compound; symmetry; system; experiment; method; remark; cell volume per atom [A^3/atom]
tetragonal PtAu₈; I4/mmm, no. 139; -; -; LDA; -; 16.6
cubic uranium trisilicide (USi₃); Pm3̄m, no. 221; ε_biax = +1% in the (001) plane; unstrained USi3 (Pm-3m): volume 16.44 Å³/atom (diffraction); PET-OMat-S (machine-learned potential); -; 16.4
tetragonal FeCu₃Ni₃; I4mm, no. 107; -; -; r²SCAN; -; 11.1
orthorhombic UIrGe₂; Immm, no. 71; -; -; PET-OMat-S (machine-learned potential); -; 19.1
orthorhombic GeSiC; Ima2, no. 46; at 3 GPa; -; r2SCAN+D3(BJ); -; 13.1
monoclinic C₄H₇I₂NS₂; Cc, no. 9; at 10 GPa; C4H7I2NS2 (Cc) at ambient pressure: volume 15.58 Å³/atom (293 K, diffraction); HSE06+D3(BJ); -; 10.6
NbPt; P2/m; -; -; mBEEF; -; 15.7
rhombohedral Ag₇Cu; R3̄m, no. 166; ε_biax = -1% in the (0001) plane; -; r²SCAN; -; 16.5
tetragonal Mn₃FeAl₄; P4/mmm, no. 123; uniaxial [001] strain of -1.5%; -; PBEsol; -; 12.2
cubic In₂Bi; Fm3̄m, no. 225; -; -; PBEsol; -; 33.3
rhombohedral SrZn₂Au₂Al₂; R3̄m, no. 166; -; -; rev-vdW-DF2; -; 20.8
Zn3CdSe4; Cm; -; -; PBEsol; -; 23.7
cubic Ni₂CoSn; F4̄3m, no. 216; -; -; r²SCAN; doubtful; 12.9
rhombohedral Hg₅Se₄Te; R3m, no. 160; ε_biax = -1.5% in the (0001) plane; -; AM05; -; 30.8
orthorhombic Nb₃VO₈; Pmmm, no. 47; uniaxial [100] strain of -1.6%; -; PBEsol; doubtful; 11.2
triclinic C₁₅H₁₅N₃O₂; P1̄, no. 2; at 3 GPa; C15H15N3O2 (P-1) at ambient pressure: volume 9.46 Å³/atom (120 K, diffraction); SevenNet-0+D3(BJ) (machine-learned potential); -; 7.7
Y3IrO; R-3c; -; -; SevenNet-0 (machine-learned potential); -; 20.5
rhombohedral tungsten diselenide (WSe₂); R3̄m, no. 166; -; WSe2 (P63/mmc): volume 20.26 Å³/atom (diffraction); r2SCAN+D3(BJ); -; 20.3
monoclinic TaTiSi₃C₅; Cm, no. 8; uniaxial [001] strain of -1%; -; PBEsol; -; 11.5
monoclinic CdAlGaS₂Te₂; C2, no. 5; -; -; PBEsol; -; 26.8
orthorhombic Mg₂MnSe₃; Imm2, no. 44; -; -; LDA; -; 24.6
hexagonal HfTiAs; P6̄2m, no. 189; -; -; r²SCAN; -; 17.2
wurtz-stannite copper zinc germanium selenide; -; -; Cu2ZnGeSe4 (I-42m): volume 21.73 Å³/atom (diffraction); rVV10; -; 23.1
C40 chromium disilicide; P6₂22, no. 180; ε_biax = +1.5% in the (0001) plane; unstrained CrSi2 (P6422): volume 12.02 Å³/atom (diffraction); HSE06; -; 11.7
trigonal GeSi₅; P3m1, no. 156; uniaxial [112̄0] strain of +1.2%; -; r²SCAN; -; 20.7
trigonal In₂SnSTe₂; P3m1, no. 156; -; -; MACE-MPA-0 (machine-learned potential); -; 28.9
hexagonal diiron silicide (Fe₂Si); P6̄2m, no. 189; -; -; TM; -; 11.2
monoclinic Pd₄Te₃SeI₈; Cm, no. 8; -; -; r2SCAN+D3(BJ); -; 30.3
D03-ordered triiron aluminide; -; ε_biax = -1% in the (111) plane; -; r²SCAN; doubtful; 12.0
trigonal In₃AlN₂As₂; P3m1, no. 156; -; -; LDA; -; 19.4
triclinic C₁₄H₁₆Cl₂N₂O₆; P1̄, no. 2; -; volume 9.91 Å³/atom (180 K, diffraction); r2SCAN+D3(BJ); doubtful; 9.4
triclinic C₄H₈N₂O₂Se; P1̄, no. 2; -; -; r2SCAN+D4; -; 9.7